Simulation summary

Formula, Space group, System, measured, Theory, Remark, Result
monoclinic IrScO4, "P21/c, #14", "Co replacing Ir, 1 of 8 replaced", -, GGA-PBEsol, -, density of states N(E) averaged over approximately EF ± 0.4 eV 0.559 states/eV per atom; spin polarization near EF -1.60 %; total spin moment per cell 1.953 μ_B; highest spin magnetic moment among all atomic sites 0.593 μ_B
tetragonal Au3Y2Ca, "P4/mmm, #123", -, -, HSE06 hybrid DFT, -, density of states N(E) averaged over approximately EF ± 0.4 eV 0.483 states/eV per atom
MgY2S3, P-3m1, "neutral Y interstitial, 24-atom cell", -, SCAN, -, density of states N(E) averaged over approximately EF ± 0.4 eV 0.358 states/eV per atom
triclinic Zr5N2, "P-1, #2", "Ti replacing Zr (site 2 of 3), 1 of 20 replaced", -, r2SCAN meta-GGA, -, density of states N(E) averaged over approximately EF ± 0.4 eV 0.633 states/eV per atom
tetragonal Zn2Cu3Ta, "P4/mmm, #123", "neutral Zn antisite on the Cu site (13-fold site), 24-atom supercell", -, r2SCAN meta-GGA, -, density of states N(E) averaged over approximately EF ± 0.4 eV 0.367 states/eV per atom
orthorhombic BiCu3S4, "Pmn21, #31", "Mo replacing Bi, 1 of 4 replaced", -, GGA-PBEsol, -, density of states N(E) averaged over approximately EF ± 0.4 eV 0.527 states/eV per atom
orthorhombic TiWHf2O8, "Imm2, #44", -, -, HSE06 hybrid DFT, -, density of states N(E) averaged over approximately EF ± 0.4 eV 0.070 states/eV per atom; spin polarization near EF 99.50 %; highest spin magnetic moment among all atomic sites 0.746 μ_B
YAg5Al7, C2, -, -, MVS, -, density of states N(E) averaged over approximately EF ± 0.4 eV 0.228 states/eV per atom
cubic Ba6Na16N, "Im-3m, #229", "neutral Ba antisite on the Na site (6-fold site), 46-atom supercell", -, HSE06 hybrid DFT, -, density of states N(E) averaged over approximately EF ± 0.4 eV 0.682 states/eV per atom
trigonal Ni5Pd2Co7, "P3m1, #156", -, -, GGA-PBEsol, -, density of states N(E) averaged over approximately EF ± 0.4 eV 1.232 states/eV per atom; spin polarization near EF -59.92 %; Voigt–Reuss–Hill shear modulus 94.94 GPa; E_VRH 250.3 GPa; elastic stiffness coefficient c11 381.6 GPa; elastic stiffness coefficient c12 173.7 GPa
cubic uranium trisilicide, "Pm-3m, #221", -, -, HSE06 hybrid DFT, -, density of states N(E) averaged over approximately EF ± 0.4 eV 0.541 states/eV per atom
tetragonal Ti2Ba2O5, "P4/mmm, #123", "neutral Ti interstitial, 36-atom supercell", -, r2SCAN+SOC, -, density of states N(E) averaged over approximately EF ± 0.4 eV 0.386 states/eV per atom
Rh2MoO6, P42/mnm, "neutral O interstitial, 36-atom cell", -, GGA-PBEsol, -, density of states N(E) averaged over approximately EF ± 0.4 eV 0.361 states/eV per atom
SrAl, Cmcm, "neutral O interstitial, 32-atom cell", -, r2SCAN+D3(BJ)-ATM, -, density of states N(E) averaged over approximately EF ± 0.4 eV 0.628 states/eV per atom
tetragonal AlWTa2, "P4/mmm, #123", -, -, optB88-vdW, -, density of states N(E) averaged over approximately EF ± 0.4 eV 0.613 states/eV per atom
C15 Co2Ti, "Fd-3m, #227", -, -, r2SCAN meta-GGA, -, density of states N(E) averaged over approximately EF ± 0.4 eV 1.323 states/eV per atom
tetragonal Ga3CuIr4La2, "P-4m2, #115", "neutral Cu interstitial, 30-atom supercell", -, SG4, "doubtful: the average over energy may be far from the value at the Fermi level itself, and can even change the other way", density of states N(E) averaged over approximately EF ± 0.4 eV 0.442 states/eV per atom
Co2FeSi, Fm-3m, -, "ordered moment = 2.6 μB (L2_1 full Heusler, for Fe, 300 K, XMCD at L2)", r2SCAN meta-GGA, -, density of states N(E) averaged over approximately EF ± 0.4 eV 0.349 states/eV per atom; spin polarization near EF -20.63 %; highest spin magnetic moment among all atomic sites 3.081 μ_B
tetragonal Nb7BaO9, "P4/mmm, #123", "Ga replacing Nb (site 3 of 3), 1 of 14 replaced", -, rev-vdW-DF2, -, density of states N(E) averaged over approximately EF ± 0.4 eV 0.277 states/eV per atom
tetragonal Ir2TaTi, "P4/mmm, #123", "Mo replacing Ta, 1 of 8 replaced", -, vdW-DF-C09, -, density of states N(E) averaged over approximately EF ± 0.4 eV 0.669 states/eV per atom
triclinic Bi3Sn2Cs6Sb3, "P1, #1", -, -, GGA-PBEsol, doubtful: it relaxed to a cell whose proportions differ from the given one's by over 8%, density of states N(E) averaged over approximately EF ± 0.4 eV 0.180 states/eV per atom; energy relative to the composition-weighted average of Cs3SnSb3 and Cs3SnBi3 in their Cm forms 4.05 meV per atom
SrAg3Ga9, P-1, "neutral Ga vacancy (10-fold site), 26-atom cell", -, r2SCAN-L, -, density of states N(E) averaged over approximately EF ± 0.4 eV 0.325 states/eV per atom
AlB2-type scandium diboride, -, "K replacing Sc, 1 of 8 replaced", -, DFT-LDA, -, density of states N(E) averaged over approximately EF ± 0.4 eV 0.319 states/eV per atom
AlNb2C MAX phase, -, -, -, rev-vdW-DF2, -, density of states N(E) averaged over approximately EF ± 0.4 eV 0.363 states/eV per atom